According to r2SCAN meta-GGA, Ga2AsSb (P1) has a cell length a of 4.174 Å, a b-axis length of 7.216 Å and a c of 7.230 Å.
When AgTaS3 (Cmcm) is measured, a = 3.376, b = 14.061, c = 7.749 Å (diffraction, on the paper's own axes). When AgTaS3 (phase not stated) is measured, the density is 6.82 g/cm³ (orthorhombic, layered). At the r2SCAN meta-GGA level, AgTaS3 (Cmcm) shows a cell length a of 3.388 Å, a b-axis length of 14.13 Å, a c of 7.780 Å, a ρ<sub>calc</sub> of 6.865 g cm⁻³, an average nearest-neighbour interatomic distance of 2.492 Å and a S–neighbour distance averaged over the 4 closest atoms of 2.580 Å.
According to r2SCAN meta-GGA, Cd substituting for In in Pd8In2Bi (Cmmm) (1 in 6) has a cell length a of 5.696 Å, a b-axis length of 5.692 Å, a c of 11.67 Å, a mean dopant-site bond length (CN = 12) of 2.837 Å and a volume change per atom of -0.069 %.
When ScAgSe2 (orthorhombic, AgErSe2 type, P212121) is measured, the density is 5.33 g/cm³ (X-ray density). According to r2SCAN meta-GGA, ScAgSe<sub>2</sub> (P-3m1) has a cell length a of 3.899 Å, a c of 6.626 Å, a ρ<sub>calc</sub> of 5.915 g cm⁻³, an average nearest-neighbour interatomic distance of 2.762 Å and a Se–neighbour distance averaged over the 6 closest atoms of 2.797 Å.
According to r2SCAN+D3(BJ), vanadium on the W site in TaWS<sub>4</sub> (P-6m2) (1 in 4) has a cell length a of 3.252 Å, a c of 12.21 Å, a mean dopant-site bond length (CN = 6) of 2.376 Å and a volume change per atom of -0.181 %.
At the HSE06 hybrid DFT level, Cd on the W site (CdW) (6-fold site) in La<sub>2</sub>W<sub>2</sub>O<sub>9</sub> (P-1) (1 in 4) shows a cell length a of 7.026 Å, a b-axis length of 7.604 Å, a c of 7.341 Å, a mean dopant-site bond length (CN = 6) of 2.243 Å and a volume change per atom of 3.978 %.
According to r2SCAN meta-GGA, Ag<sub>4</sub>Cu (I4/mmm) has a cell length a of 2.862 Å and a c of 19.68 Å.
At the r2SCAN meta-GGA level, Pt4CuAl3 (Fmmm) shows a cell length a of 5.637 Å, a b-axis length of 5.641 Å, a c of 14.13 Å, a ρ<sub>calc</sub> of 13.67 g cm⁻³, an average nearest-neighbour interatomic distance of 2.628 Å and a smallest interatomic separation of 2.605 Å.
In the lab, CdI2 (hexagonal) shows a density of 5.64 g/cm³ (298 K). At the HSE06+D3 level, cadmium(II) iodide (P-3m1) shows a cell length a of 4.276 Å, a c of 35.27 Å, a ρ<sub>calc</sub> of 5.446 g cm⁻³, an average nearest-neighbour interatomic distance of 3.001 Å and a mean spacing of neighbouring layers of 7.054 Å.
According to r2SCAN meta-GGA, Pb on the Sn site (PbSn) (site 3 of 3) in SnSiGe<sub>2</sub> (Pmm2) (12.5% Pb) has a cell length a of 4.129 Å, a b-axis length of 8.276 Å, a c of 11.71 Å, a mean dopant-site bond length (CN = 4) of 2.670 Å and a volume change per atom of 0.657 %.
At the r2SCAN meta-GGA level, Y<sub>2</sub>RuIn<sub>3</sub> (P6<sub>3</sub>/mmc) shows a cell length a of 5.822 Å, a c of 9.178 Å, a ρ<sub>calc</sub> of 7.682 g cm⁻³, an average nearest-neighbour interatomic distance of 2.975 Å and a smallest interatomic separation of 2.835 Å.
According to GGA-PBEsol, Ni on the Co site (Ni<sub>Co</sub>) in Heusler VCo<sub>2</sub>Ga (1 in 16) has a cell length a of 5.688 Å, a mean dopant-site bond length (CN = 8) of 2.474 Å and a volume change per atom of 0.202 %.